SnGeSeTe in #160, (112̄0) in-plane biaxial strain of +1% / PBE / unit-cell parameter c 21.92 Å / calculated density 5.779 g/cm³ / mean nearest-neighbour (NN) spacing 2.864 Å / d_min(Se–first shell) 2.861 Å / first-shell Se bond distance (max.) 3.173 Å / strain perpendicular to the (112̄0) plane -0.493 %
PtFe₂Ru in #123 / SevenNet-0 (machine-learned potential) (remark: not the ground state; without LO-TO splitting) / highest Γ-point phonon frequency 271 cm^-1
TiZrO₄ in #65, (001) in-plane biaxial strain of +0.5% / PBEsol (remark: doubtful) / electron band mass 0.88 m₀
Ru₃LaSiSb in #187 / SCAN / density of states within about 0.2 eV of the Fermi energy 0.767 states/eV per atom
TiBaS₃ in #99 / PBE / volume 22.9 Å³ per atom; vs experiment: TiBaS3 (P63/mmc): volume = 22.92 Å³/atom (diffraction)
MgCaS₂ in #123 / PBEsol / ΔE relative to the R3̄m configuration 45.05 meV per atom
fluorite-type CoSi₂ in #225 / PBEsol / a 5.313 Å / calculated density 5.099 g/cm³ / mean nearest-neighbour (NN) spacing 2.300 Å / d_min(Co–first shell) 2.300 Å / first-shell Co bond distance (max.) 2.300 Å; vs experiment: a = 5.365 Å, density = 4.9 g/cm³ (300 K)
SnSiC₂ in #156, -1% strain applied along the [0001] axis / PBEsol / orientationally averaged effective hole mass (harmonic average) 0.474 m₀ / E_strain 1.745 meV per atom / uniaxial stress (tension positive) -4.050 GPa
Ca2SnGeF8 in P4mm / vdW-DF-C09 (remark: doubtful) / orientationally averaged effective hole mass (harmonic average) 2.634 m₀
V₂NbTaO₁₀ in #6 / PW91 / orientationally averaged effective hole mass (harmonic average) 2.474 m₀
bronze-phase TiO₂, +2.4% strain applied along the [010] axis / PBE / volume 12.3 Å³ per atom; vs experiment: unstrained TiO2 (P42/mnm): volume = 10.39 Å³/atom (300 K, diffraction)
tetragonal ZrO₂, at p = 7.5 GPa / PBEsol / a 3.552 Å / unit-cell parameter c 5.089 Å / calculated density 6.374 g/cm³ / mean nearest-neighbour (NN) spacing 2.076 Å / shortest interatomic distance involving Zr 2.076 Å; vs experiment: ZrO2 (P42/nmc) at ambient pressure: a = 3.592, c = 5.179 Å (diffraction); ZrO2 (tetragonal, P42/nmc) at ambient pressure: density = 6.1 g/cm³ (high-temperature form)